Q: What does r2SCAN+rVV10 give for GaTi4Hf2CsSi9Te2 in P-4m2, tetragonal?
A: The atomic volume is 17.9 A^3/atom.

Q: What does r2SCANh give for V2CuO5 in P-1, triclinic?
A: The atomic volume is 11.3 A^3/atom.

Task: estimate the r2SCANh result for TiGe23N32 in R-3m, rhombohedral.
Answer: atomic volume 9.8 A^3/atom

Task: estimate the r2SCAN+D4 result for LaSbTe in P4/nmm, tetragonal.
Answer: atomic volume 31.2 A^3/atom

Task: estimate the DFT (r2SCAN) result for MgRbP in P4/nmm, tetragonal.
Answer: atomic volume 26.8 A^3/atom

Task: estimate the DFT (r2SCAN) result for AlZn5Pt2 in P4/mmm, tetragonal.
Answer: atomic volume 14.0 A^3/atom

Q: What does DFT (r2SCAN) give for Nb5In2N6 in P-6m2, hexagonal?
A: The atomic volume is 12.8 A^3/atom.

Task: estimate the r2SCAN+rVV10 result for Ca6Sn13Te20 in P4/mmm.
Answer: atomic volume 32.2 A^3/atom

Q: What does r2SCAN+rVV10 give for CdK6As2Se in R-3m, rhombohedral?
A: The atomic volume is 37.4 A^3/atom.

Task: estimate the DFT (r2SCAN) result for KIn3Ta3WO12 in R-3m.
Answer: atomic volume 14.7 A^3/atom

Q: What does r2SCAN+rVV10 give for rutile-type ZrO2?
A: The atomic volume is 12.8 A^3/atom.
Experimentally, ZrO2 (P21/c) has a volume of 11.88 Å³/atom (diffraction).

Q: What does DFT (r2SCAN) give for Cu4Ni3CoV4 in P2/m, monoclinic?
A: The atomic volume is 11.6 A^3/atom.

Q: What does r2SCAN+D4 give for Nb2TeBr3 in P-1, triclinic?
A: The atomic volume is 26.2 A^3/atom.

Task: estimate the r2SCAN+rVV10 result for HgNaCl3 in Pnma, orthorhombic.
Answer: atomic volume 25.9 A^3/atom

Q: What does DFT (r2SCAN) give for Al6Sc4MgO16 in P2/c, monoclinic?
A: The atomic volume is 11.2 A^3/atom.

Q: What does r2SCAN+rVV10 give for maslovite (PtBiTe)?
A: The atomic volume is 24.9 A^3/atom.

Q: What does r2SCAN+U give for Fe11O12 in P-1, triclinic?
A: The atomic volume is 10.3 A^3/atom.

Task: estimate the DFT (r2SCAN) result for Hg2Rh3Sc2 in P4/mmm, tetragonal.
Answer: atomic volume 18.4 A^3/atom

Q: What does DFT (r2SCAN) give for MoV2O7 in Pa-3, cubic?
A: The atomic volume is 16.2 A^3/atom.

Task: estimate the hybrid DFT (HSE06) result for ordered Cd2Sn0.25Si0.75O4 in C222, orthorhombic.
Answer: atomic volume 13.1 A^3/atom

Q: What does DFT-PBEsol give for GaAc2LaN3 in P21, monoclinic?
A: The atomic volume is 19.4 A^3/atom.

Q: What does DFT (r2SCAN) give for Sr2CoGeO6 in P4/mmm?
A: The atomic volume is 11.0 A^3/atom.

Task: estimate the DFT (r2SCAN) result for ordered SrMg0.5Zn0.5SbF in P-4m2, tetragonal.
Answer: atomic volume 22.6 A^3/atom

Task: estimate the r2SCAN+rVV10 result for Cd2YAsSe2 in R3m, rhombohedral.
Answer: atomic volume 27.0 A^3/atom

Task: estimate the DFT (r2SCAN) result for Zr4ON in I41md, tetragonal.
Answer: atomic volume 16.1 A^3/atom

Q: What does r2SCAN+U+rVV10 give for NiN2O6 in Pa-3, cubic?
A: The atomic volume is 11.1 A^3/atom.
As measured, it has a volume of 10.85 Å³/atom (diffraction).

Q: What does DFT (r2SCAN) give for Ru2Y5O12 in C2/m, monoclinic?
A: The atomic volume is 13.1 A^3/atom.

Q: What does DFT (r2SCAN) give for ordered Mg0.25Zn0.75O in Cm, monoclinic?
A: The atomic volume is 11.8 A^3/atom.

Q: What does DFT (r2SCAN) give for Ru7Ta16 in I4/mmm, tetragonal?
A: The atomic volume is 16.6 A^3/atom.

Q: What does hybrid DFT (HSE06) give for zinc-blende ZnS?
A: The atomic volume is 20.0 A^3/atom.
In experiments on ZnS (F-43m), the volume is 19.78 Å³/atom (diffraction).

Q: What does DFT (r2SCAN) give for SrB2O3F2 in P31m?
A: The atomic volume is 9.8 A^3/atom.

Q: What does DFT (r2SCAN) give for Al14Zr4Ba4Te in P-3m1, trigonal?
A: The atomic volume is 27.6 A^3/atom.